DFT results

Formula; Symmetry; System; Method; Volume per atom [Å^3/atom]; measured
thallium aluminum fluoride (TlAlF4); C2/c, monoclinic; -; PET-MAD-S 1.6 (machine-learned potential); 14; TlAlF4 (P4/mmm): volume = 14.36 Å³/atom (diffraction)
FeSi-type RuGe; -; under an applied pressure of 4 GPa; r²SCAN; 14; -
mercury zinc telluride (Hg2ZnTe3); C2, monoclinic; [100] axis strained uniaxially by -0.5%; r²SCAN+SOC; 31; -
ZnCd2F2Br4; P4/mmm, tetragonal; -; PBEsol; 27; -